Calculated properties

| Compound | Space group | Case | Theory | Remark | Result | experiment |
|---|---|---|---|---|---|---|
| rhombohedral Bi2LaAlO6 | No. 146 | - | r²SCAN | - | average volume per atom 14.4 A^3/atom | - |
| tetragonal Y2W | No. 139 | at 8 GPa | AM05 | - | electronic density of states near the Fermi level (within about 0.2 eV) 1.215 states/eV per atom; average Fermi velocity 3.454 10⁵ m/s | - |
| cubic SrCo3V4O12 | No. 204 | - | PBEsol | doubtful | average volume per atom 9.5 A^3/atom | - |
| monoclinic Re2S2SeTe | No. 6 | - | HSE06 | - | theoretical E_gap 0.00 eV | - |
| monoclinic TiNb4 | No. 12 | -0.8% uniaxial deformation along [100] | vdW-DF-cx | - | electronic density of states near the Fermi level (within about 0.2 eV) 1.483 states/eV per atom | - |
| rhombohedral VPbO2 | No. 166 | all spins aligned parallel | r²SCAN | - | electronic density of states near the Fermi level (within about 0.4 eV) 0.715 states/eV per atom; spin polarization around the Fermi energy 92.18 %; maximum site-projected spin moment 1.699 μ_B | - |
| orthorhombic CS2 | No. 64 | at 1 GPa | HSE12s | - | theoretical lowest direct bandgap 3.822 eV | - |
| monoclinic Ga4NAs3 | No. 8 | at 2.5 GPa | GFN1-xTB (tight binding) | - | average volume per atom 20.1 A^3/atom | - |
| hexagonal ZnTe | No. 186 | biaxially strained by -2.4% in the (10-10) plane | HSE06 | - | theoretical lowest direct bandgap 2.170 eV; hole effective mass mh* harmonically averaged over directions 0.303 m_e; strain energy 10.32 meV atom⁻¹; mean in-plane stress σ∥ (positive = tensile) -2.555 GPa | ZnTe (P63mc): band gap 2.3 eV (nanostructure, micro-photoluminescence of single nanowires at room temperature); unstrained ZnTe (F-43m): hole mass 0.6 m_e (300 K) |
| tetragonal Ti2Rh | No. 139 | +3% uniaxial deformation along [001] | MS-PBEl | - | electronic density of states near the Fermi level (within about 0.2 eV) 0.446 states/eV per atom; average Fermi velocity 4.293 10⁵ m/s; strain energy 6.626 meV atom⁻¹; stress along the uniaxial loading direction (positive for tension) 4.441 GPa | - |
| orthorhombic CdP2 | - | biaxially strained by -1% in the (100) plane | HSE12 | - | theoretical lowest direct bandgap 2.799 eV | unstrained CdP2 (P43212): band gap 2.02 eV (single crystal, 293 K) |
| Ga6N3PAs2 | P3m1 | - | r²SCAN | - | ρ 5.435 g/cm³; average nearest-neighbor distance 2.099 Å; a-axis length 3.568 Å; length of lattice vector c 35.53 Å | - |
| orthorhombic TlNbF8 | No. 38 | - | SCAN+rVV10 | - | median energy of optical excitations 9.036 eV | - |
| tetragonal TaW4Ru4 | No. 139 | - | r²SCAN | - | bulk modulus K 289 GPa | - |
| Cu2ZnSi2 | C2/m | - | PBEsol | - | average volume per atom 14.4 A^3/atom | - |
| BaGa2Se2Te2 | Cccm | - | HSE06 | - | frequency of the lowest Γ-point optical mode (negative values denote imaginary frequencies) 30.86 1/cm | - |
| orthorhombic Sc2S3 | No. 70 | -1.6% uniaxial deformation along [001] | HSE06 | - | theoretical lowest direct bandgap 1.922 eV; hole effective mass mh* harmonically averaged over directions 0.420 m_e; strain energy 1.951 meV atom⁻¹; stress along the uniaxial loading direction (positive for tension) -1.841 GPa | unstrained Sc2S3 (Fddd): band gap 2.8 eV |
| rhombohedral BiGaCl6 | No. 148 | - | PET-OMat-S+D3(BJ) (machine-learned potential) | - | second-order elastic constant C44 26.26 GPa; Voigt-Reuss-Hill Poisson ratio ν_VRH 0.253; polycrystalline longitudinal elastic wave velocity vl 3.639 km/s; transverse wave speed cT in a polycrystalline solid 2.093 km/s; Debye characteristic temperature from elastic data 237.8 K | - |
| perfluoronaphthalene (C10F8) | - | - | HSE06+D3 | - | theoretical E_gap 4.08 eV | - |
| rhombohedral VWHf2C4 | No. 166 | - | r²SCAN | - | ΔEf -0.69 eV atom⁻¹ | - |
| cubic HgGeH6 | No. 225 | - | WC | - | average volume per atom 12.1 A^3/atom | - |
| ZnIn2GeO6 | R3 | - | MN15 | - | theoretical E_gap 5.25 eV | - |
| tetragonal CoAg2Cu2 | No. 139 | biaxially strained by -1% in the (001) plane | PBEsol | - | electronic density of states near the Fermi level (within about 0.2 eV) 0.760 states/eV per atom; spin polarization around the Fermi energy -62.71 %; maximum site-projected spin moment 1.503 μ_B; orbital moment of the most magnetic element 0.110 μ_B; strain energy 0.842 meV atom⁻¹; mean in-plane stress σ∥ (positive = tensile) -0.757 GPa | - |
| orthorhombic InGa3Al2N6 | No. 21 | - | PBEsol | - | bulk modulus K 182 GPa | - |